DFT results

Compound, Space group, System, Method, Remark, Result, measured
Ge11Si, P1, "Sb substituting for Ge (site 3 of 11), 1 in 22", GGA-PBE, -, calculated HOMO-LUMO energy gap ΔEHL 0.000 eV, -
MnZn, Pm-3m, -, WC, -, density of electronic states g(E) within roughly 0.2 eV on either side of the Fermi level 0.510 states/eV per atom; mean Fermi speed 2.819 10⁵ m/s; DOS spin polarization near EF -56.22 %; largest local magnetic moment (spin contribution) 2.709 Bohr magnetons, "Mn0.50Zn0.50 (alloy, β1, CsCl type, Pm-3m): ordered moment = 3.4 μB (for Mn, canted, total Mn moment, neutron diffraction)"
rutile SnO2 (110), P4_2/mnm, film 16.8 angstroms in thickness, DFT-LDA, -, ionization energy 7.71 eV, "SnO2 (rutile, P42/mnm): ionisation energy = 8.5 eV"
1T-SnSe2, P-3m1, "sheet, 2 layers", DFT-LDA, -, calculated VBM–CBM gap 0.57 eV, bulk SnSe2 (P-3m1): band gap = 1.0 eV
YN, -, "(001) film, about 15 Å thick, with La for the outermost Y", PBE0@PBE, doubtful, electron affinity χ 1.20 eV, -
MoSeTe, P3m1, -, DFT-LDA, -, mean atomic volume 22.1 Å³/atom, -
GeSi5, Imm2, -, HSE06@PBE, -, calculated Eg (direct) 1.643 eV, -
FeRbTe2, C2/c, -, GGA-PBE, -, lattice constant a 8.041 angstrom; lattice constant b 13.02 angstrom; c-axis lattice parameter 5.981 angstrom, -
ZnS, Cmc21, -, Stillinger-Weber (force field), -, mean atomic volume 19.7 Å³/atom, ZnS (P63mc): volume = 19.81 Å³/atom (diffraction)
In6Ga2BAl3Sb12, P1, -, GGA-PBEsol, -, In2GaAlSb4–In2BAlSb4 mixing energy (Cm endmembers as reference) -1.855 meV atom⁻¹, -
In2SbBi, -, "film with its surfaces parallel to the (11-20) planes, approximately 7 Å thick, {110} in cubic notation, with arsenic replacing the outermost bismuth", GGA-PBE, -, ionization energy 4.70 eV, -
Ga2InAlSc2N6, C2, -, DFT-LDA, -, Sc2AlIn3N6–Sc2AlGa3N6 mixing energy (C2/m endmembers as reference) 23.29 meV atom⁻¹, -
Zn2Cd3S5 (010), Cm, film 6.0 angstroms in thickness, r2SCAN+D3(BJ), -, ionization energy 6.18 eV, -
Sn2PdAu (11-20), P-3m1, film 4.2 angstroms in thickness, r2SCAN+SOC, doubtful: it includes the strain energy of another functional's geometry, γ_surf 0.72 J/m^2, -
γ-GaSe, R3m, "sheet, 3 layers", r2SCAN+D3(BJ), -, electron affinity χ 3.70 eV, GaSe (phase not stated): electron affinity = 3.35 eV
MoW2GeSi5, Cm, -, GGA-PBEsol, -, bulk elastic modulus 221 GPa, -
Li4SiGeO6 (010), Cm, film 4.7 angstroms in thickness, WC, doubtful: it includes the strain energy of another functional's geometry, γ_surf 0.72 J/m^2, -
Zr2NbN3, P-3m1, "(10-10) surface, 5.6 Å film", GGA-PBE, -, γ_surf 2.25 J/m^2, -
Sc2Sb2S3Te3, Cm, -, GLLB-SC, -, calculated VBM–CBM gap 1.05 eV, -
CoAg, P-6m2, "(11-20) surface, 5.3 Å film", GGA-PBEsol, -, density of electronic states g(E) within roughly 0.2 eV on either side of the Fermi level 1.071 states/eV per atom; DOS spin polarization near EF -64.38 %; largest local magnetic moment (spin contribution) 1.791 Bohr magnetons, -
Cd2SSe (100), P4/nmm, film 10.0 angstroms in thickness, DFT-LDA, doubtful: it includes the strain energy of another functional's geometry, γ_surf 0.70 J/m^2, -
Sn2Ag2Au3Cu, Pn-3m, -, r2SCAN+rVV10, doubtful: it includes the strain energy of another functional's geometry, formation energy per atom 0.01 eV per atom, -
ZnAu (10-10), P6_3/mmc, film 10.2 angstroms in thickness, RPBE, -, density of electronic states g(E) within roughly 0.2 eV on either side of the Fermi level 0.173 states/eV per atom, -
GaAl3PAs3, Cm, "(010) surface, 4.0 Å film", PET-OMAD-S (machine-learned potential), -, γ_surf 0.68 J/m^2, -